Simulation summary

Formula; Symmetry; System; Functional; G [GPa]; Young's modulus [GPa]; experimental value
Hf2CdN; P6_3/mmc, No. 194; -; r2SCAN; 86; 215; -
marcasite-type RuP2; Pnnm; -; PBE; 139; 335; -
NaCo3O6; Cm, No. 8; -; r2SCAN+rVV10; 39; 101; -
Na2C2O4; P2_1/c, No. 14; -; r2SCAN+rVV10; 20; 53; -
Y5Ir6Ga6; Im-3m, No. 229; ISPIN = 1; r2SCAN; 42; 113; -
BiSeI; Pnma, No. 62; -; r2SCAN+rVV10; 10; 26; -
TiNF; Pmmn; -; r2SCAN+rVV10; 59; 144; -
Li2Mg2Hf4Os3; I4/mmm, No. 139; ISPIN = 1; r2SCAN; 49; 118; -
Pt3B; P63/mcm; -; r2SCAN; 34; 96; -
NaB2H7; C2; -; r2SCAN; 7.8; 20; -
CsNbO3; P4mm, No. 99; -; r2SCAN; 32; 84; -
MnRh; Pm-3m; -; r2SCAN; 64; 172; -
HfMoP; P-62m, No. 189; -; r2SCAN; 128; 321; -
Au5Hg2P6; C2/m, No. 12; -; r2SCAN+rVV10; 28; 76; -
C49 TiSi2; Cmcm, No. 63; -; PBE; 106.7; 251; "TiSi2 (C49, Cmcm): Young's modulus 142 GPa (film, wafer curvature); TiSi2 (Fddd): shear modulus 116.9 GPa (single crystal, Hill average of Nakamura's measured elastic constants)"
SrSn; Cmcm, No. 63; -; r2SCAN; 23; 58; -
TcSb; P6_3/mmc, No. 194; -; r2SCAN; 65; 172; -
3R-AgFeO2; -; -; r2SCAN; 38; 106; -
Ca3Mg2B14; I4/mmm, No. 139; ISPIN = 1; r2SCAN; 86; 207; -
Nb3Ni8Al5; Pm-3m, No. 221; -; PBE; 48; 133; -
delta-NbN; -; -; r2SCAN; 131.1; 347; shear modulus 165 GPa (Voigt average of elastic constants measured by neutron scattering), Young's modulus 360 GPa (cubic, 298 K)
Ac2ThGeSe3; Cc, No. 9; -; r2SCAN+rVV10; 38; 96; -
Cs2Al2SiAs4; Ibam; -; r2SCAN+rVV10; 22.4; 55; -
CrFe; P4/mmm, No. 123; -; PBE; 102; 266; -
LuPdIn; P-62m, No. 189; -; r2SCAN; 32; 87; -
LuNiAl; P-62m, No. 189; -; r2SCAN; 40.3; 108; -
GaAlB2O6; C2/c, No. 15; -; r2SCAN; 165.1; 407; -
Rb2Sn2S3; I2_13, No. 199; -; r2SCAN+rVV10; 2.6; 7.4; -
Y2PdSi3; P6/mmm, No. 191; -; r2SCAN; 70; 173; -
BaSrTa2O6; P4/mmm, No. 123; -; r2SCAN; 93; 242; -
ScOsSi; P-62m, No. 189; -; r2SCAN; 127; 312; -
γ-MnO(OH); -; -; r2SCAN; 70; 173; -